DFT results

We ran TM on Cu3C [R-3c] (remark: doubtful: it includes the strain energy of another functional's geometry) and found that its formation energy is 0.6 eV/atom. We ran MACE-MPA-0 (machine-learned potential) on TiAg [Pmma] and found that its formation energy is 0.1 eV/atom. Measurements on TiAg (P4/nmm) find a formation enthalpy of -3.199 kJ/mol (powder, direct synthesis calorimetry). When Ru6Al5Ge [Cmmm] is calculated with PBEsol, the formation energy is -0.6 eV/atom. When MgHgCd2Se4 [I-4] (periodic 1/1 multilayer) is calculated with optB88-vdW (remark: doubtful: it includes the strain energy of another functional's geometry), the formation energy is -0.7 eV/atom. When barium disilicide [P6/mmm] is calculated with RPA@r2SCAN, the formation energy is -0.3 eV/atom. In the lab, BaSi2 (Pnma) shows a formation enthalpy of -140 kJ/mol (powder, Knudsen effusion vapour pressures). We ran MACE-MPA-0 (machine-learned potential) on Mg2LiY [P4/mmm] (periodic 2/2 multilayer) and found that its formation energy is -0.1 eV/atom. When HfIr [P4/mmm] is calculated with SevenNet-l3i5 (machine-learned potential), the formation energy is -0.9 eV/atom. In the lab, HfIr (phase not stated) shows a formation enthalpy of -196.1 kJ/mol (crystal structure not reported). We ran HSE06 on Al2Se3 [Imm2] and found that its formation energy is -1.0 eV/atom. Measurements on Al2Se3 (phase not stated) find a formation enthalpy of -540 kJ/mol, or -1.12 eV/atom (298 K). We ran RPA@r2SCAN on niobium monoselenide [P-6m2] and found that its formation energy is -0.7 eV/atom. When Mo4AlRuN2 [P-6m2] (periodic 2/2 multilayer) is calculated with PBEsol, the formation energy is -0.3 eV/atom. When V2CoIrNi2Si6 [Pc] (periodic 2/2 multilayer) is calculated with MACE-MPA-0 (machine-learned potential), the formation energy is -0.4 eV/atom. We ran PBEsol on Mn2Pd4SiGe [C2/m] (periodic 2/2 multilayer) and found that its formation energy is -0.4 eV/atom. When cubic perovskite barium zirconate is calculated with HSE06 (remark: doubtful: it includes the strain energy of another functional's geometry), the formation energy is -3.5 eV/atom. Experiment gives it a formation enthalpy of -1780 kJ/mol (cubic perovskite, powder, 298.15 K, emf third-law analysis combined with binary oxide data). When Ge2AsP [Aem2] (periodic 4/4 multilayer) is calculated with HSE06 (remark: doubtful: it includes the strain energy of another functional's geometry), the formation energy is 0.1 eV/atom. When Ti8VMo [P4/n] (periodic 2/2 multilayer) is calculated with PBEsol, the formation energy is 0.0 eV/atom. We ran MACE-MPA-0 (machine-learned potential) on MoMnFeGa [F-43m] and found that its formation energy is -0.1 eV/atom. We ran r²SCAN on AgCuAuInBi2 [Pmm2] (periodic 1/1 multilayer) and found that its formation energy is 0.0 eV/atom. We ran LDA on Ti3Sn [Pmmn] (remark: doubtful: it includes the strain energy of another functional's geometry) and found that its formation energy is -0.3 eV/atom. When Pt10InPb [Pmmm] is calculated with PBEsol, the formation energy is -0.1 eV/atom. We ran PET-OMat-S (machine-learned potential) on TaNbCo3Ru [P2/m] (1 + 1 superlattice) and found that its formation energy is -0.2 eV/atom. When MgCdScN [P2/m] (periodic 3/3 multilayer) is calculated with HSE06, the formation energy is 0.1 eV/atom. We ran PET-OMat-S (machine-learned potential) on VMoNi4 [Pmmn] (periodic 2/2 multilayer) and found that its formation energy is -0.2 eV/atom. When Si2Ge2N4SO [Cm] (periodic 1/1 multilayer) is calculated with SevenNet-l3i5 (machine-learned potential), the formation energy is -0.7 eV/atom. We ran HSE06 on a free-standing 2D crystal of SnZnS2 (remark: doubtful: it includes the strain energy of another functional's geometry) and found that its formation energy is -0.5 eV/atom.